{"formula": "γ-CuTi-type TiAg", "case": "at 3 GPa", "xc": "PET-OMat-S (machine-learned potential)", "volume [Å3/atom]": 17.0, "lab value": "TiAg (P4/mmm) at ambient pressure: volume = 17.17 Å³/atom (diffraction)"}
{"formula": "Mo₅Ag₂", "sg": "Fmmm, orthorhombic", "case": "-2.25% biaxial strain in the (001) plane", "xc": "PET-OMat-S (machine-learned potential)", "volume [Å3/atom]": 15.8}
{"formula": "antiperovskite Mn3GaC", "sg": "Pm-3m", "xc": "PBE", "volume [Å3/atom]": 11.0, "lab value": "volume = 11.83 Å³/atom (diffraction)"}
{"formula": "bismuth monophosphide (BiP)", "sg": "R3m, rhombohedral", "xc": "PBEsol", "volume [Å3/atom]": 24.8}
{"formula": "Y₂CoTiO₆", "sg": "P4/mmm, tetragonal", "xc": "PBE", "volume [Å3/atom]": 11.1}
{"formula": "Al2SeS", "sg": "P63mc", "xc": "PBE+D3(BJ)", "volume [Å3/atom]": 23.0}
{"formula": "Fe7Co", "sg": "Pmmm", "xc": "EAM (force field)", "volume [Å3/atom]": 11.7}
{"formula": "K₂ReF₄Cl₂", "sg": "P4/mmm, tetragonal", "case": "at 3 GPa", "xc": "PBE", "volume [Å3/atom]": 19.1}
{"formula": "β-tungsten diphosphide", "case": "+0.5% biaxial strain in the (100) plane", "xc": "CHGNet 0.3.0 (machine-learned potential)", "volume [Å3/atom]": 15.1, "lab value": "unstrained WP2 (Cmc21): volume = 14.64 Å³/atom (diffraction)"}
{"formula": "zinc monoxide (ZnO)", "sg": "P4₂/mnm, tetragonal", "xc": "PBE", "volume [Å3/atom]": 13.0, "lab value": "ZnO (P63mc): volume = 11.80 Å³/atom (diffraction)"}
{"formula": "PbTiO₂Se", "sg": "Pmm2, orthorhombic", "xc": "revTPSS", "volume [Å3/atom]": 17.7}
{"formula": "PbO", "sg": "Pmn21", "xc": "LDA", "volume [Å3/atom]": 17.7, "lab value": "PbO (P4/nmm): volume = 19.65 Å³/atom (30 K, diffraction)"}
{"formula": "perovskite potassium zinc trifluoride", "xc": "PBEsol", "volume [Å3/atom]": 13.3, "lab value": "volume = 13.29 Å³/atom (diffraction)"}
{"formula": "Ti₂TaAlRu₄", "sg": "P4/mmm, tetragonal", "xc": "r2SCAN", "volume [Å3/atom]": 14.5}
{"formula": "TaNb3O8", "sg": "C2/m", "case": "-1% uniaxial strain along [100]", "xc": "PBE", "volume [Å3/atom]": 12.0}
{"formula": "SbTe4", "sg": "P4/mcc", "xc": "PET-OMat-S (machine-learned potential)", "volume [Å3/atom]": 34.1}
{"formula": "TiTaRu₂", "sg": "Fm3̄m, cubic", "xc": "r2SCAN", "volume [Å3/atom]": 15.1}
{"formula": "ordered Hg₀.₅Cd₀.₅Se₀.₂₅S₀.₂₅Te₀.₅", "sg": "Pmm2, orthorhombic", "case": "-1% biaxial strain in the (001) plane", "xc": "PET-OMat-S+D3(BJ) (machine-learned potential)", "volume [Å3/atom]": 30.8}
{"formula": "Ag₆InSn", "sg": "P4/mmm, tetragonal", "xc": "PBEsol", "volume [Å3/atom]": 18.0}
{"formula": "In2ScAlN4", "sg": "Cm", "xc": "PET-MAD-S 1.6 (machine-learned potential)", "volume [Å3/atom]": 13.9}
{"formula": "Na₂CdSnO₄", "sg": "I4̄m2, tetragonal", "case": "at 3 GPa", "xc": "PBEsol", "volume [Å3/atom]": 12.0}
{"formula": "CoRhAl", "sg": "P3m1, trigonal", "xc": "PBEsol", "volume [Å3/atom]": 12.6}
{"formula": "Ba₃Al₂Sn₂", "sg": "Immm, orthorhombic", "case": "+0.8% biaxial strain in the (001) plane", "xc": "PBEsol", "volume [Å3/atom]": 35.0, "lab value": "unstrained Ba3Al2Sn2 (Immm): volume = 35.41 Å³/atom (diffraction)"}
{"formula": "ordered Hf₀.₂₅Zr₀.₂₅Ti₀.₅O₂", "sg": "C222, orthorhombic", "xc": "PBEsol+U", "volume [Å3/atom]": 12.8}